DFT results

1. PbBr₂ (lead(II) bromide) (P6₃mc): rev-vdW-DF2 calculated energy band gap 2.45 eV; vs experiment: PbBr2 (Pnma): optical gap = 3.97 eV (8 K, polarized reflectance)
2. α-cristobalite silicon dioxide (P4₁2₁2): PBE0@PBE calculated energy band gap 8.09 eV; vs experiment: SiO2 (amorphous, fused silica): band gap = 9.0 eV (298 K)
3. InAlO₃ (Cc), (010)-oriented surface, 6.1 Å slab: hybrid DFT (HSE06) calculated energy band gap 3.60 eV
4. BaSrZnTeO₆ (F4̄3m): revTPSS calculated energy band gap 1.09 eV
5. WN₂ (tungsten dinitride) (P6̄m2), (112̄0)-oriented surface, 5.8 Å slab: HSEsol calculated energy band gap 0.00 eV
6. AgBiAsI (R3m), (112̄0)-oriented surface, 8.3 Å slab: PBE+D3(BJ) (remark: doubtful: the cells may differ in a second way, such as a distortion that only some of them made, so their differences needn't come from the stated change) calculated energy band gap 0.57 eV
7. rock-salt lead(II) selenide (Fm3̄m), (110)-oriented surface, 4.4 Å slab: hybrid DFT (HSE06) calculated energy band gap 2.20 eV; vs experiment: bulk PbSe (Fm-3m): band gap = 0.28 eV (direct)
8. LaBa₂TaO₆ (C2/m), (010)-oriented surface, 6.1 Å slab: PW91 calculated energy band gap 2.62 eV
9. ZnSiN₂ (zinc silicon nitride) (R3m), (112̄0)-oriented surface, 4.6 Å slab: HSE06@PBE calculated energy band gap 2.29 eV
10. ZrSi₂ (zirconium disilicide) (Cmcm), (001)-oriented surface, 9.1 Å slab: r2SCAN+rVV10 calculated energy band gap 0.00 eV; vs experiment: bulk ZrSi2 (Cmcm): band gap = 0 eV (metallic, no gap)
11. Sb2Se3 (Pnma): DFT (LDA) calculated energy band gap 0.68 eV; vs experiment: band gap = 1.2 eV (orthorhombic)
12. ordered Mg₀.₃₇₅Zn₀.₁₂₅Cd₀.₅S (Pm): DFT (r2SCAN) calculated energy band gap 2.47 eV
13. Ge₆Si (C2/m), (100)-oriented surface, slab thickness 16.3 Å, H-passivated: DFT (LDA) calculated energy band gap 0.55 eV
14. GaAs (gallium(III) arsenide), (110)-oriented surface, 10.2 Å slab: HSE06@PBE calculated energy band gap 1.41 eV; vs experiment: bulk GaAs (F-43m): band gap = 1.42 eV (300 K, bulk)
15. SnS₂ (tin(IV) sulfide) (Fd3̄m): DFT (r2SCAN) calculated energy band gap 1.55 eV; vs experiment: SnS2 (P-3m1): band gap = 2.17 eV
16. ordered Ta₀.₇₅Nb₀.₂₅NO (Cm): vdW-DF-cx calculated energy band gap 1.96 eV